Simulation summary

Crystal  Space group  System  Functional  Remark  Result  experimental value
LiNbIrAl  No. 111  -  r²SCAN  -  density of states within about 0.4 eV of the Fermi level 0.197 states/eV per atom  -
Rh$_2$Pd$_3$Pt$_3$  No. 21  -  HISS  -  volume 14.5 Å³/atom  -
SnSbTe$_3$  No. 148  -  r2SCAN+D3(BJ)  doubtful: it includes the strain energy of another functional's geometry  formation energy -0.11 eV/atom  -
Fe4Pt4Ni  I4/mmm  -  HSE  doubtful: it includes the strain energy of another functional's geometry  formation energy -0.36 eV/atom  -
C$_6$H$_{10}$Cl$_4$N$_4$Sn  No. 2  -  optB88-vdW  -  hole mass (harmonic mean over directions) 1.462 m_e  -
GaSbAl$_4$N$_2$P$_4$  No. 8  -  PET-OMAD-S (machine-learned potential)  -  shear modulus (Hill average) 42.80 GPa; Young's modulus (Hill average) 111.1 GPa; Poisson's ratio (Hill average) 0.297; longitudinal speed of sound in a polycrystal 6.488 km/s; transverse speed of sound in a polycrystal 3.483 km/s; elastic Debye temperature 444.3 K  -
MgLiP  No. 129  -  HSE  -  theoretical smallest direct gap 1.745 eV; shear modulus (Hill average) 49.75 GPa; Young's modulus (Hill average) 117.9 GPa; elastic constant C11 155.6 GPa; elastic constant C12 7.55 GPa; elastic constant C13 28.70 GPa  -
Mn$_2$HgGa  No. 123  fixed Mn$_2$ZnGa cell  PBEsol+DMFT  -  largest lasting moment of a d shell in the paramagnet 2.569 μB; largest instantaneous moment of a d shell 2.969 μB  -
Co$_2$Cu$_2$NiAl$_5$  No. 2  -  HSEsol  -  theoretical band gap 0.00 eV  -
RbOsF$_6$  No. 166  -  MS-B86bl  -  theoretical band gap 1.67 eV  -
MgTlO6Br  P312  -  SevenNet-0 (machine-learned potential)  -  shear modulus (Hill average) 29.83 GPa; Young's modulus (Hill average) 81.88 GPa; elastic constant C11 182.5 GPa; elastic constant C12 103.5 GPa; elastic constant C13 65.81 GPa; elastic constant C33 145.2 GPa  -
TiFeCo$_4$  No. 216  -  PBEsol+DMFT  -  largest lasting moment of a d shell in the paramagnet 2.578 μB; largest instantaneous moment of a d shell 2.785 μB  -
LiNi$_5$  No. 189  -  GGA-PBEsol  -  density of states within about 0.2 eV of the Fermi level 1.449 states/eV per atom; spin polarisation near the Fermi level -72.66 %; largest spin moment on one atom 0.564 μB; magnetocrystalline anisotropy (positive for an easy axis) 0.071 meV/atom; magnetocrystalline anisotropy per volume (positive for an easy axis) 1.089 MJ/m³; orbital moment of the most magnetic element 0.043 μB  -
SnSe (tin(II) selenide)  No. 221  fixed PbSe cell  WC  -  density of states within about 0.2 eV of the Fermi level 0.512 states/eV per atom; mean Fermi velocity 6.459 10⁵ m/s  -
C$_{22}$H$_{10}$Cl$_4$N$_2$  No. 2  at a pressure of 4 GPa  r2SCAN+rVV10  -  electron effective mass 1.17 m_e  -
In$_7$BiO$_{12}$  No. 1  fixed BiSb$_7$O$_{12}$ cell  LDA  -  theoretical smallest direct gap 0.621 eV  -
ZrTi$_2$Se$_6$  No. 12  -2% biaxial strain parallel to (001)  rev-vdW-DF2  -  density of states within about 0.2 eV of the Fermi level 0.242 states/eV per atom; energy relative to the unstrained cell 3.640 meV/atom; mean in-plane stress, positive in tension -1.135 GPa  -
Ca$_2$Co$_2$SiN  No. 71  -1.5% biaxial strain parallel to (010)  r²SCAN  -  volume 16.1 Å³/atom  -
Ag$_5$F$_4$I  No. 87  -  r²SCAN  -  volume 17.2 Å³/atom  -
SnVS2Se2  P-3m1  -  r2SCAN+rVV10  -  formation energy -0.69 eV/atom  -
CuGa$_2$PS$_2$  No. 119  ε_[001] = +3%, uniaxial  LDA  -  hole mass (harmonic mean over directions) 0.231 m_e; energy relative to the unstrained cell 4.330 meV/atom; uniaxial stress, positive in tension 2.529 GPa  -
Rb$_3$KIn$_4$Bi$_4$H$_4$  No. 160  fixed Rb$_3$KIn$_4$Sb$_4$H$_4$ cell  HSE  -  electron effective mass 0.05 m_e  -
η-AuSn$_4$  No. 68  ε_[010] = +2%, uniaxial  LDA  -  density of states within about 0.2 eV of the Fermi level 0.426 states/eV per atom  -
NiCuAl$_2$  No. 67  -  r2SCAN+rVV10  -  formation energy -0.38 eV/atom  -
rock-salt InP  Fm-3m  -  WC  -  density of states within about 0.2 eV of the Fermi level 0.542 states/eV per atom; mean Fermi velocity 7.510 10⁵ m/s; shear modulus (Hill average) 38.54 GPa; Young's modulus (Hill average) 100.3 GPa; elastic constant C11 170.2 GPa; elastic constant C12 40.79 GPa  InP (F-43m): shear modulus = 34.3 GPa (isotropic average of measured elastic constants), Young's modulus = 86 GPa
HfSnO$_4$  No. 115  -  GW (G₀W₀@PBE)  -  theoretical band gap 3.17 eV  -
alpha-lead(IV) oxide  No. 60  at a pressure of 2 GPa  r²SCAN  -  volume 13.6 Å³/atom  PbO2 (Pbcn) at ambient pressure: volume = 13.49 Å³/atom (diffraction)
NaLiGe$_2$Cl$_6$  No. 146  -  HSE  -  theoretical band gap 4.08 eV  -
CsPbSiO3F  P-6m2  -  GGA-PBEsol  -  lowest optical phonon at the zone centre (negative if imaginary) -168.1 cm⁻¹  -
Al2SSe2  I41md  at 1 GPa  GLLB-SC  -  electron effective mass 0.43 m_e  -
CaRuO$_4$  No. 141  -3% biaxial strain parallel to (001)  GGA-PBEsol  doubtful  electron effective mass 3.17 m_e  -
Co$_3$CuAl$_3$  No. 160  ε_[0001] = +3%, uniaxial  PET-OMat-S (machine-learned potential)  -  energy relative to the unstrained cell 7.286 meV/atom; uniaxial stress, positive in tension 5.972 GPa  -